According to Stillinger-Weber (force field), Zn<sub>2</sub>STe [No. 156] has a cell volume per atom of 24.3 Å3/atom.
According to GGA-PBEsol, B1 sodium bromide has a cell volume per atom of 26.0 Å3/atom. When it is measured, the volume is 26.64 Å³/atom (diffraction).
At the LAK level, LuAP [No. 161] (+1.6% biaxial strain parallel to (0001)) shows a cell volume per atom of 10.5 Å3/atom.
At the GGA-PBEsol level, Ga<sub>4</sub>AlAs<sub>5</sub> [No. 82] (-2.4% biaxial strain parallel to (001)) shows a cell volume per atom of 22.4 Å3/atom.
According to r²SCAN, Ag<sub>2</sub>AuBi [No. 216] has a cell volume per atom of 20.7 Å3/atom.
According to GGA-PBEsol, Co2ZrSi2 [I4/mmm] (-1.5% uniaxial strain along [110]) has a cell volume per atom of 13.0 Å3/atom.
At the SevenNet-0+D3(BJ) (machine-learned potential) level, HfGeSi<sub>2</sub>O<sub>8</sub> [No. 35] shows a cell volume per atom of 9.5 Å3/atom.
At the GGA-PBEsol level, TaNbS<sub>2</sub>F<sub>4</sub> [No. 123] shows a cell volume per atom of 19.2 Å3/atom.
According to r²SCAN+rVV10, WSSe [No. 156] has a cell volume per atom of 19.4 Å3/atom.
According to rev-vdW-DF2, InB<sub>3</sub>N<sub>4</sub> [No. 44] (under 3 GPa pressure) has a cell volume per atom of 10.5 Å3/atom.
At the PET-MAD-S 1.6+D3(BJ) (machine-learned potential) level, Bi<sub>3</sub>SbTe<sub>6</sub> [No. 6] shows a cell volume per atom of 34.5 Å3/atom.
At the rigid-ion Morse (force field) level, TiO2-II [Pbcn] (-1% biaxial strain in the (100) plane) shows a cell volume per atom of 10.3 Å3/atom. Experimentally, unstrained TiO2 (P42/mnm) has a volume of 10.40 Å³/atom (diffraction).
At the GGA-PBEsol level, TiTaN2 [P-6m2] (at 2 GPa) shows a cell volume per atom of 9.9 Å3/atom.
According to GGA-PBEsol, delta-WN [P-6m2] has a cell volume per atom of 10.0 Å3/atom. In experiments on WN (P-6m2), the volume is 10.23 Å³/atom (diffraction).
According to GGA-PBE, tetragonal zinc difluoride has a cell volume per atom of 12.2 Å3/atom. Experimentally, ZnF2 (P42/mnm) has a volume of 11.55 Å³/atom (diffraction).
According to GGA-PBEsol, W<sub>2</sub>ReO<sub>9</sub> [No. 65] has a cell volume per atom of 14.9 Å3/atom.
At the GGA-PBE level, Ga<sub>2</sub>TeSe [No. 69] shows a cell volume per atom of 26.6 Å3/atom.
At the PET-OMat-S (machine-learned potential) level, TaMo<sub>2</sub>N<sub>3</sub> [No. 187] (+1% uniaxial strain parallel to [0001]) shows a cell volume per atom of 10.4 Å3/atom.
According to PET-OMat-S (machine-learned potential), Y<sub>2</sub>VCrO<sub>6</sub> [No. 123] has a cell volume per atom of 11.6 Å3/atom.
According to RPBE, Cd<sub>2</sub>AsCl [No. 160] (remark: doubtful: it relaxed to a cell whose proportions differ from the given one's by over 8%) has a cell volume per atom of 35.1 Å3/atom.
According to GGA-PBEsol, TiCoGe [P-62m] has a cell volume per atom of 13.3 Å3/atom.
According to PET-OMAD-S (machine-learned potential), cesium thallium trichloride [No. 225] has a cell volume per atom of 33.6 Å3/atom.
According to GGA-PBEsol, MnFeB2 [P21/m] (-0.5% biaxial strain in the (001) plane) has a cell volume per atom of 7.9 Å3/atom.
At the GFN1-xTB (tight binding) level, rock-salt GaAs [Fm-3m] shows a cell volume per atom of 19.7 Å3/atom. When GaAs (F-43m) is measured, the volume is 22.59 Å³/atom (diffraction).